Computed values

TaPd6Sb (space group P4/mmm); DFT-PBEsol; volume: 15.4 Å³ per atom
GaBP<sub>2</sub> (space group #156), under biaxial strain of -1.5% in the (0001) plane; DFT (LDA); volume: 14.9 Å³ per atom
InAl<sub>2</sub>BSb<sub>4</sub> (space group #38); PET-MAD-S 1.6 (machine-learned potential); volume: 27.6 Å³ per atom
TaPtAl (space group #216); DFT-HSE06; volume: 18.2 Å³ per atom
VAu (space group #123); mBEEF; volume: 14.8 Å³ per atom
SnPbSeTe (space group P63mc); r²SCAN+rVV10; volume: 37.9 Å³ per atom
Al<sub>4</sub>NP<sub>2</sub>As (space group #115); DFT-PBEsol; volume: 17.8 Å³ per atom
GaAl<sub>2</sub>P<sub>2</sub>As (space group #44); DFT-HSE06; volume: 21.2 Å³ per atom
V4WCr (space group P4/mmm); DFT-r2SCAN; volume: 13.3 Å³ per atom
Cs<sub>2</sub>K<sub>2</sub>ZnBiP (space group #160); DFT (LDA); volume: 39.4 Å³ per atom
Co<sub>4</sub>Al<sub>3</sub>Ge (space group #123); DFT-r2SCAN; volume: 11.5 Å³ per atom
selenium (space group #148); r²SCAN+D3(BJ); volume: 27.3 Å³ per atom; vs expt.: volume = 27.51 Å³/atom (diffraction)
NbNi<sub>2</sub>Al (space group #123); MS-B86bl; volume: 12.9 Å³ per atom
AlGa3P2As2 (space group P3m1), at 4 GPa; WC; volume: 20.8 Å³ per atom
ZrNbWAl9 (space group Fmm2); DFT-r2SCAN; volume: 15.9 Å³ per atom
La2HfZrN2O4 (space group C2); DFT-PBEsol; volume: 13.8 Å³ per atom
Cs<sub>2</sub>PdH<sub>4</sub> (space group #136), [001] axis strained uniaxially by +2.4%; DFT (LDA); volume: 22.0 Å³ per atom
Co<sub>2</sub>RuSi<sub>2</sub> (space group #139); DFT-r2SCAN; volume: 12.1 Å³ per atom
MgLaNO (space group P4/mmm); DFT-PBEsol; volume: 15.1 Å³ per atom
Co<sub>3</sub>Ge (space group #139); DFT (LDA) (remark: doubtful); volume: 10.5 Å³ per atom
LiPbTeF (space group P4/nmm), at 6 GPa; DFT-PBEsol; volume: 19.2 Å³ per atom
ordered Hf<sub>0.5</sub>Ti<sub>0.5</sub>Ru (space group #225), under biaxial strain of +2.4% in the (001) plane; DFT-HSE06; volume: 16.2 Å³ per atom
GaAlB<sub>2</sub>N<sub>4</sub> (space group #160), under 6 GPa pressure; PET-OMAD-S (machine-learned potential); volume: 8.2 Å³ per atom
Ca4Sc2Ga4O13 (space group I-42m); DFT-r2SCAN; volume: 16.5 Å³ per atom